DFT results

Q: What does r²SCAN give for substitutional gallium on the tin site in L21 NbNi₂Sn (sublattice concentration 1/8)?
A: The unit-cell edge length a is 6.125 angstrom, the average distance from the impurity site to the 8 nearest atoms is 2.475 angstrom and the relative change in mean atomic volume is -1.145 %.

Q: What does r²SCAN give for PtPdNi₃ (No. 12)?
A: The unit-cell edge length a is 8.461 angstrom, the cell parameter along the b axis is 2.654 angstrom and the unit-cell parameter c is 11.40 angstrom.

Task: estimate the r²SCAN result for SnSi₄C₃Ge₂ (No. 156).
Answer: unit-cell edge length a 3.484 angstrom and unit-cell parameter c 14.69 angstrom

Task: estimate the r²SCAN result for Zn substituting for Sn in TiCoSn (Pnma) (1 in 8).
Answer: unit-cell edge length a 8.256 angstrom, cell parameter along the b axis 4.080 angstrom, unit-cell parameter c 5.913 angstrom, average distance from the impurity site to the 10 nearest atoms 2.720 angstrom and relative change in mean atomic volume -1.403 %

Task: estimate the r²SCAN result for Mg₃La₃Ir₂Au (No. 189).
Answer: unit-cell edge length a 7.630 angstrom, unit-cell parameter c 4.141 angstrom, mass per unit volume 8.520 g cm⁻³, mean nearest-neighbor separation 2.915 angstrom and shortest interatomic distance d_min 2.777 angstrom

Q: What does r²SCAN give for substitutional gallium on the magnesium site in antifluorite dimagnesium germanide (No. 225) (sublattice concentration 1/16)?
A: The unit-cell edge length a is 6.342 angstrom, the average distance from the impurity site to the 4 nearest atoms is 2.721 angstrom and the relative change in mean atomic volume is -0.540 %.

Task: estimate the r²SCAN result for VPd2Cu (Cmmm).
Answer: unit-cell edge length a 3.868 angstrom, cell parameter along the b axis 3.875 angstrom, unit-cell parameter c 7.273 angstrom, mass per unit volume 9.972 g cm⁻³, mean nearest-neighbor separation 2.653 angstrom and average distance between Cu and its 12 nearest neighbours 2.682 angstrom

Task: estimate the PBEsol result for CoAg (No. 164).
Answer: unit-cell edge length a 2.678 angstrom and unit-cell parameter c 26.34 angstrom

Q: What does PBEsol give for MnPt₁₂In₃ (No. 123)?
A: The unit-cell edge length a is 3.967 angstrom and the unit-cell parameter c is 15.82 angstrom.

Q: What does r²SCAN give for KNiAu₃C₆N₆ (No. 149)?
A: The unit-cell edge length a is 6.808 angstrom and the unit-cell parameter c is 7.676 angstrom.
Measurements on it find a = 6.753, c = 7.752 Å (100 K, X-ray diffraction).

Task: estimate the r²SCAN result for Cd₃B₂O₆ (No. 2).
Answer: unit-cell edge length a 6.132 angstrom, cell parameter along the b axis 6.173 angstrom and unit-cell parameter c 7.450 angstrom

Task: estimate the r²SCAN result for Mn substituting for Co in Co2Al3 (I4/mmm) (1 in 10).
Answer: unit-cell edge length a 2.948 angstrom, unit-cell parameter c 14.28 angstrom, average distance from the impurity site to the 8 nearest atoms 2.566 angstrom and relative change in mean atomic volume 1.932 %